{"formula": "potarite (PdHg)", "sg": "P4/mmm, tetragonal", "expt.": "volume = 16.95 Å³/atom (diffraction)", "xc": "DFT-r2SCAN", "volume [Å³ per atom]": 17.5}
{"formula": "double perovskite Sr2LuRuO6", "expt.": "volume = 13.36 Å³/atom (diffraction)", "xc": "DFT-r2SCAN", "volume [Å³ per atom]": 13.3}